vdW-DF gives Sr2HfRuO6 (I4/m) an atomic volume of 13.6 Å³ per atom.

GFN1-xTB (tight binding) predicts that Al3P2As (P3m1) (under biaxial strain of -3.6% in the (0001) plane) has an atomic volume of 20.4 Å³ per atom.

PET-OMat-S (machine-learned potential) predicts that NbWMo2 (P2/m) (under biaxial strain of -1% in the (001) plane) has an atomic volume of 16.3 Å³ per atom.

DFT (LDA) gives ordered Si0.125Ge0.875 (P3m1) (-4.5% uniaxial strain parallel to [0001]) an atomic volume of 21.2 Å³ per atom.

SevenNet-0 (machine-learned potential) gives Mg3Cd4HgSe8 (Pm) an atomic volume of 28.9 Å³ per atom.

Stillinger-Weber (force field) gives CdHgZn2S4 (P3m1) (ordered P3m1 structure with 30% unlike-atom pairs) an atomic volume of 22.2 Å³ per atom.

In experiments on RbI (Fm-3m), the volume is 49.21 Å³/atom (diffraction). PET-OMAD-S (machine-learned potential) gives rock salt RbI an atomic volume of 48.5 Å³ per atom.

Experiment gives PtGa2 (Fm-3m) a volume of 17.21 Å³/atom (diffraction). DFT-PBE predicts that fluorite-type PtGa2 (Fm-3m) has an atomic volume of 18.1 Å³ per atom.

DFT-PBE gives Ta3VO8 (Cmmm) an atomic volume of 11.7 Å³ per atom.

Measurements on unstrained SbSeI (Pnma) find a volume of 31.15 Å³/atom (diffraction). PBE+D3(BJ) predicts that SbSeI (Pnma) (-0.5% uniaxial strain parallel to [100]) has an atomic volume of 30.6 Å³ per atom.

Experiment gives Cs2HgCl4 (Pnma) a volume of 35.38 Å³/atom (diffraction). DFT (LDA) predicts that Cs2HgCl4 (P21) (remark: doubtful: it relaxed to a cell whose proportions differ from the given one's by over 8%) has an atomic volume of 31.6 Å³ per atom.

PET-OMAD-S (machine-learned potential) predicts that KLiH2S2 (P-4m2) (at 4 GPa) has an atomic volume of 15.9 Å³ per atom.

DFT-PBE predicts that Hf3VCN3 (I4mm) (+0.5% biaxial strain in the (001) plane) (remark: doubtful) has an atomic volume of 11.4 Å³ per atom.

rev-vdW-DF2 gives B6N5P (P-62m) an atomic volume of 10.0 Å³ per atom.

DFT-r2SCAN predicts that zinc blende SnC (F-43m) has an atomic volume of 16.2 Å³ per atom.

DFT-r2SCAN predicts that Ba3ZrNb2O9 (P-3m1) has an atomic volume of 14.1 Å³ per atom.